First-principles data

| compound | space group | system | experiment | functional | remark | result |
|---|---|---|---|---|---|---|
| Ag1 Co1 Ir1 Ni1 | Pmm2 | on the lattice of CoNiAgCu | - | PBEsol | - | D(E) averaged from about 0.2 eV below to about 0.2 eV above E_F 1.245 states/eV per atom; Fermi-surface average of v_F 2.513 10⁵ m/s; spin polarisation in the vicinity of the Fermi level -39.89 %; largest on-site spin moment 1.598 μ_B |
| Mo1 S6 W2 | Cm | +2.4% biaxial strain in the (001) plane, other dimensions held | - | PET-OMat-S+D3(BJ) (machine-learned potential) | - | total energy per atom referenced to zero strain 8.903 meV atom⁻¹; average of the two in-plane principal stresses (tension taken as positive) 3.151 GPa |
| RuWCN | I41md | - | - | HSE06 | - | D(E) averaged from about 0.2 eV below to about 0.2 eV above E_F 0.332 states/eV per atom |
| Zr2ZnAl3 | R-3m | - | - | r2SCAN | - | mean atomic volume 17.3 Å3/atom |
| Al5 Co1 Mo1 | P4/mmm | - | - | PBEsol | - | C13 96.25 GPa; C33 248.9 GPa; C44 84.69 GPa; largest on-site spin moment 0.528 μ_B; ν_H 0.278; v_L (polycrystal) 7.086 km/s |
| Rb2LaBiS4 | P2/m | - | - | r2SCAN | - | orientationally averaged effective hole mass (harmonic average) 0.721 m₀ |
| Ge7 Pb3 | R3m | - | - | r2SCAN | - | lowest ω_opt(Γ) (< 0 if imaginary) 15.74 1/cm |
| Hf2PdIn | P4/mmm | - | - | HISS | - | elastic-constant Debye temperature T_D 221.1 K |
| Pt6SnPb5 | R32 | - | - | PBEsol | - | D(E) averaged from about 0.4 eV below to about 0.4 eV above E_F 0.442 states/eV per atom; Hill shear modulus 34.35 GPa; Hill-averaged Young's modulus 93.91 GPa; highest zone-center phonon frequency of the computed cell 172.7 1/cm; mixing energy relative to PtSn and PtPb in the P63/mmc structure 0.836 meV atom⁻¹; ν_H 0.367 |
| B5 In1 P3 Sb3 | P3m1 | - | - | MACE-MPA-0 (machine-learned potential) | - | bulk modulus B_0 60 GPa |
| Ag4Ta2AsPO12 | P1 | - | - | HSE12s | doubtful: it includes the strain energy of another functional's geometry | mixing energy relative to Ag2TaAsO6 and Ag2TaPO6 in the P-1 structure 3.094 meV atom⁻¹ |
| Co1 La1 Sb2 | P4/nmm | - | - | PBEsol | - | D(E) averaged from about 0.2 eV below to about 0.2 eV above E_F 0.628 states/eV per atom; spin polarisation in the vicinity of the Fermi level 9.27 %; largest on-site spin moment 0.809 μ_B |
| O12 W1 Y6 | R-3 | +3% biaxial strain in the (11-20) plane | unstrained O12 W1 Y6 (R-3): volume 13.48 Å³/atom (diffraction) | r2SCAN | - | mean atomic volume 14.0 Å3/atom |
| 1T-silicon ditelluride | - | +2.4% biaxial strain in the (0001) plane | - | LDA | - | D(E) averaged from about 0.2 eV below to about 0.2 eV above E_F 0.499 states/eV per atom; Fermi-surface average of v_F 5.632 10⁵ m/s; total energy per atom referenced to zero strain 9.544 meV atom⁻¹; average of the two in-plane principal stresses (tension taken as positive) 1.377 GPa |
| Al4 Ta2 Ti1 | I4/mmm | - | - | MS-B86bl | doubtful: the average over energy may be far from the value at the Fermi level itself, and can even change the other way | D(E) averaged from about 0.2 eV below to about 0.2 eV above E_F 0.396 states/eV per atom |
| Ba2 C1 P2 Sc2 | I4/mmm | - | - | LDA | - | calculated band-gap energy 0.00 eV |
| KAsS2 | P-3m1 | - | - | BEEF-vdW | - | orientationally averaged effective hole mass (harmonic average) 1.052 m₀; Hill shear modulus 26.90 GPa; Hill-averaged Young's modulus 66.79 GPa; C11 80.43 GPa; C12 24.35 GPa |
| ordered Ba0.5Ca0.5 | Fd-3m | - | - | r²SCAN-L | - | mean atomic volume 50.7 Å3/atom |
| As1 Br2 Ca1 Cl1 Pb2 | P4/mmm | on the lattice of Pb2CaSbBr2Cl | - | LAK | - | D(E) averaged from about 0.2 eV below to about 0.2 eV above E_F 0.046 states/eV per atom |
| TiNbCN | P4/mmm | - | - | BEEF-vdW | without LO-TO splitting | highest phonon wavenumber at q = 0 (without LO–TO splitting) 573 1/cm |
| Sc3InAl2N6 | Pmmm | - | - | HSE06 | - | lattice parameter a 3.084 Å; lattice constant b 4.422 Å; c 9.340 Å; calculated density 5.054 g/cc; mean nearest-neighbour distance 2.140 Å |
| Co4 Pd1 Pt1 | P2/m | - | - | LDA | - | calculated band-gap energy 0.00 eV |
| Ti2VIr2CuGa2 | P-4m2 | - | - | r2SCAN | - | lowest ω_opt(Γ) (< 0 if imaginary) 82.04 1/cm |
| ordered CdSe0.6Te0.4 | Imm2 | -0.8% biaxial strain in the (010) plane | CdSe0.6Te0.4 (hexagonal, P63mc): band gap 1.55 eV (film, optical absorption) | AM05 | - | calculated band-gap energy 0.40 eV |